| formula | space group | theory | bulk modulus [GPa] | measured |
|---|---|---|---|---|
| Ba2CaLa | P4mm | r2SCAN | 12 | - |
| MgCu$_4$ZnIn$_2$ | P4/mmm | r2SCAN | 102 | - |
| TmCu2In | Fm-3m | r2SCAN | 100 | - |
| Sr$_6$MgAg | I4/mmm | r2SCAN | 16 | - |
| Au$_4$Zn$_5$Al | C2/m | r2SCAN | 121 | - |
| Ge(BF$_4$)$_2$ | C2 | r2SCAN+rVV10 | 27 | - |
| B2 TbMg | - | r2SCAN | 40 | - |
| Ti$_2$TaV$_2$B$_6$ | Cmmm | r2SCAN | 266 | - |
| Sr$_3$CuNb$_2$O$_9$ | C2/m | r2SCAN | 145 | - |
| PdCu$_3$Al$_4$ | P4/mmm | r2SCAN | 144 | - |
| Y$_3$Sb$_2$Te | P$\bar{3}$m1 | r2SCAN+rVV10 | 66 | - |
| Gd$_2$TeO$_6$ | P2$_1$2$_1$2$_1$ | r2SCAN | 137 | - |
| YNi$_4$P$_3$ | P4/mmm | r2SCAN | 167 | - |
| La$_2$RhCuZn$_4$ | Amm2 | r2SCAN | 75 | - |
| Zn$_3$Al | Pmmm | r2SCAN | 88 | - |
| ZrRhAg$_2$ | I4/mmm | r2SCAN | 153 | - |
| Zr$_6$GaSn | Pm$\bar{3}$ | r2SCAN | 105 | - |
| Li$_2$C$_5$O$_5$·2H$_2$O | C2/c | r2SCAN+rVV10 | 32 | - |
| Mg$_2$Be$_3$(PO$_4$)$_3$(OH)·6H$_2$O | P6$_3$ | r2SCAN | 61 | - |
| Ga2Ti5N3 | R-3m | r2SCAN | 185 | - |
| Zr3In2Al | P4/mmm | r2SCAN | 103 | - |
| AsP | P2/m | r2SCAN+rVV10 | 28 | - |
| MnFe$_6$Al$_5$ | Cmmm | r2SCAN | 99 | - |
| ordered Mg$_{0.5}$Hg$_{0.5}$Se | Pmn2$_1$ | r2SCAN+rVV10 | 51 | - |
| Mn$_{17}$Si$_2$C$_4$ | P2$_1$/m | r2SCAN | 116 | - |
| NiAs-type magnesium selenide | P6$_3$/mmc | r2SCAN | 66 | MgSe (Fm-3m): bulk modulus 62.8 GPa (powder, energy-dispersive X-ray diffraction under pressure) |
| Mg$_2$IrAg | P4/mmm | r2SCAN | 97 | - |
| Sr$_2$Ca$_6$Au | Fm$\bar{3}$m | r2SCAN | 18 | - |
| GdV$_6$Sn$_6$ | P6/mmm | r2SCAN | 89 | - |
| Co$_4$AgAl$_5$ | P4/mmm | r2SCAN | 156 | - |
| La$_2$Cu$_3$InGa$_4$ | P$\bar{4}$m2 | r2SCAN | 88 | - |
| Ca$_2$AuP | P2$_1$/m | r2SCAN | 57 | - |